Compound  Space group  System  Method  Remark  Result  lab value
C18H16S2  P21/c, monoclinic  under an applied pressure of 1.5 GPa  HSE06+D3(BJ)  -  calculated E_g (direct) 3.429 eV  -
Cd2Hg2Te3S  P1, triclinic  -  HSE03  -  calculated E_g (direct) 0.560 eV  -
Cd3MgS2Te2  R3m  -  HISS+SOC  -  calculated E_g (direct) 1.023 eV; orientationally averaged effective hole mass (harmonic average) 0.302 m_0  -
tetragonal yttrium niobate  I41/a, tetragonal  (001) in-plane biaxial strain of +2%, no out-of-plane cell relaxation  HSE06 hybrid DFT  -  calculated E_g (direct) 5.531 eV; median ħω of optical transitions 9.681 eV  unstrained YNbO4 (C2/c): optical gap 4.3 eV (luminescence excitation spectrum)
C10H18  P21/c, monoclinic  -  TM  -  calculated E_g (direct) 6.102 eV  -
LiAuCl2  R-3m  -  HSE06 hybrid DFT  -  calculated E_g (direct) 4.832 eV  -
polar orthorhombic hafnium oxide  Pca21, orthorhombic  -1.5% [001] uniaxial strain  HLE16  -  calculated E_g (direct) 4.604 eV  unstrained HfO2 (phase not stated): smallest direct gap 5.9 eV
In3B2PAs4  Imm2, orthorhombic  -  HSE06 hybrid DFT  doubtful  calculated E_g (direct) 0.396 eV  -
β-KrF2  P42/mnm  at 4 GPa  MGGAC  -  calculated E_g (direct) 4.059 eV  -
CdHgZn6Te8  Cm, monoclinic  +3% [010] uniaxial strain  GGA-PBEsol  -  calculated E_g (direct) 0.542 eV  -
Ga3Al3Sb2PAs3  Cm, monoclinic  -3% [100] uniaxial strain  HSE06 hybrid DFT  -  calculated E_g (direct) 1.678 eV; orientationally averaged effective hole mass (harmonic average) 0.194 m_0; total energy per atom referenced to zero strain 7.903 meV per atom; uniaxial stress σ (positive in tension) -3.377 GPa  -
Co4As4Te3Se  R3, rhombohedral  fixed Ir4As4Te3Se cell  HSE06 hybrid DFT  -  calculated E_g (direct) 1.301 eV; orientationally averaged effective hole mass (harmonic average) 0.265 m_0  -
Cs2LiRhF6  P-3m1, trigonal  -  EV93  -  calculated E_g (direct) 2.518 eV  -
Mg3BN3  P4/mmm  -  GW (G0W0 from HSE06)  -  calculated E_g (direct) 2.285 eV  -
Ca3SiO  Pnma, orthorhombic  -  GW (G0W0 from HSE06)  -  calculated E_g (direct) 0.977 eV  band gap 0.87 eV (powder, diffuse reflectance)
Ag2CdSiSTe3  Cm, monoclinic  -  revPBE0  -  calculated E_g (direct) 1.876 eV  -